Ga6Pt2Mo2Nb (Cm); GGA-PBEsol; density of states within about 0.4 eV of the Fermi level 0.497 states/eV per atom
Sr4Ru2CoNiSi4 (Aem2); GGA-PBEsol; energy of formation -0.55 eV/atom
α-SnS (Pnma); r²SCAN; lattice constant a 11.38 Å; lattice constant b 3.958 Å; lattice constant c 4.544 Å; density 4.893 g/cm³; mean distance to the nearest neighbour 2.635 Å; shortest distance from Sn to its first shell of neighbours 2.635 Å; vs measured: a = 11.19, b = 3.98, c = 4.33 Å (295 K, synchrotron powder XRD, on the paper's own axes), density = 5.19 g/cm³ (GeS type, X-ray density, X-ray diffraction)
Li2CdSiS2Te2 (C2); WC; theoretical smallest direct gap 1.886 eV
CdAu2GeSe3Te (Cm); GGA-PBEsol; energy of formation -0.13 eV/atom
Ag2Au4Y (I4/mmm), biaxially strained by +2% in the (001) plane, cell otherwise fixed; r²SCAN; mean distance to the nearest neighbour 2.840 Å; shortest distance from Au to its first shell of neighbours 2.852 Å; longest distance from Au to its first shell of neighbours 3.354 Å
BeCd7S6Se2 (P3m1), -1% (11-20) biaxial strain; HSE; volume 24.7 Å³/atom
Pd8Mn (I4/mmm), magnetic ordering: ferromagnetic; HSE; density of states within about 0.4 eV of the Fermi level 0.475 states/eV per atom; spin polarisation near the Fermi level -55.13 %; largest spin moment on one atom 4.437 μB
LuFeNO (P4/mmm); rSCAN (remark: doubtful: the run may have ended in a false, metastable or unconverged electronic or spin state); density of states within about 0.2 eV of the Fermi level 0.438 states/eV per atom; mean Fermi velocity 1.900 10⁵ m/s; spin polarisation near the Fermi level -99.72 %
Cu2PbGeO4 (I222); HSE; theoretical smallest direct gap 2.411 eV
Sr2N2S (C2/c); PET-OMat-S (machine-learned potential); elastic Debye temperature 318.9 K
Tl6Co5Mn (Cmmm), +1% (001) biaxial strain; GGA-PBEsol; net moment 0.63 μB/atom